Crystal	Symmetry	Case	Method	Remark	Result	measured
LaNbSi3	P63/mmc	neutral Nb self-interstitial, 30-atom cell, from the pure elements	SCAN+rVV10	doubtful: it includes the strain energy of another functional's geometry	E_f 4.07 eV	-
TaW2Mo	Immm	(010) surface, 6.7 Å film	HSE06 hybrid DFT	-	theoretical bandgap energy 0.00 eV	-
RuIr2NiAl4	P4mm	-	GGA-PBEsol	-	cell volume per atom 12.9 Å^3/atom	-
Cs2Rb3CuSb2	R3m	-	GGA-PBEsol	-	heat of formation -0.35 eV per atom	-
Sr2AgGeSi2	Fmmm	neutral Ge-on-Si antisite, 24-atom cell	GGA-PBEsol	-	electronic density of states near the Fermi level (within about 0.4 eV) 0.250 states/eV per atom	-
MgVN2	R-3m	(10-10) surface, 5.8 Å film	HSE06 hybrid DFT	-	total magnetic moment per atom 0.25 μ_B/atom	-
wurtzite manganese telluride	P63mc	-	DFT-LDA	not the ground state	theoretical bandgap energy 0.00 eV	MnTe (P63mc): band gap = 2.5 eV (film, 100 nm, Tauc plot from transmittance and reflectance)
Cu2InGaSe4	I-42m	Ge atom occupying a Ga lattice site, 1 in 4	r2SCAN meta-GGA	-	theoretical occupied-unoccupied gap 0.000 eV	-
Ba2MgAs2	Cmc21	Sr atom occupying a Ba lattice site (7-fold site), 1 in 12	DD-RSH-CAM	-	theoretical widest band gap in the vicinity of the Fermi level 1.546 eV; theoretical occupied-unoccupied gap 1.546 eV	-
HgSbTeI	Cm	(010) surface, 10.6 Å film	HISS	-	theoretical bandgap energy 1.58 eV	-
YNi2Ge(10-10) surface	P63/mmc	7.0 Å film	r2SCAN meta-GGA	-	mean nearest-neighbour distance 2.452 angstrom; film thickness t from the outermost nuclear positions 5.360 angstrom; closest atom–atom distance 2.360 angstrom	-
LiVN2	I-42d	Sn atom occupying a vanadium lattice site, 1 in 10	r2SCAN meta-GGA	-	total magnetization of the cell 1 Bohr magnetons; maximum local spin moment 0.075 Bohr magnetons	-
ZrNi4Ga	F-43m	neutral Ga vacancy, 24-atom cell	DFT-LDA	-	electronic density of states near the Fermi level (within about 0.4 eV) 0.822 states/eV per atom	-
CsKPdH2(110) surface	I4mm	9.0 Å film	HSEsol	-	ionization potential (IP) 3.38 eV	-
CuBiSF2(100) surface	Cmcm	7.7 Å film	r2SCAN meta-GGA	-	ionization potential (IP) 5.67 eV	-
Y6PAs5	C2/m	neutral vacancy on the As sublattice (site 1 of 3), 36-atom cell, from the pure elements	GGA-PBEsol	-	E_f 3.26 eV	-
Mg2RhAl3	P63/mmc	-	OFR2	-	theoretical bandgap energy 0.00 eV	-
AgAlGeSe4	I-4	neutral vacancy on the Ge sublattice, 35-atom cell	HSE06 hybrid DFT	-	theoretical widest band gap in the vicinity of the Fermi level 2.174 eV; theoretical occupied-unoccupied gap 2.174 eV	undoped AgAlGeSe4 (phase not stated): optical gap = 2.02 eV (298 K)
Hf8CN5	Cm	neutral Hf vacancy (site 6 of 8), 28-atom cell	r2SCAN meta-GGA	-	average outward movement of the atoms coordinating the defect site 0.086 angstrom; maximum host-atom displacement 0.177 angstrom	-
Hf3Zr5N8	P-1	-	r²SCAN+SOC	-	electronic density of states near the Fermi level (within about 0.4 eV) 0.300 states/eV per atom	-
AuSn2(001) surface	C2/c	8.6 Å film	HISS	-	work function 4.61 eV	-
MgCd2Se3(11-20) surface	P-3m1	7.9 Å film	DFT-LDA	doubtful: it includes the strain energy of another functional's geometry	E_surf 0.67 J/m²	-
B3P2As	Pmm2	neutral B vacancy (site 3 of 4), 24-atom cell, from the pure elements	WC	doubtful: it includes the strain energy of another functional's geometry	E_f 2.88 eV	-
Ti5MoC6(010) surface	C2/m	4.6 Å film	PET-OMat-S (machine-learned potential)	-	E_surf 3.34 J/m²	-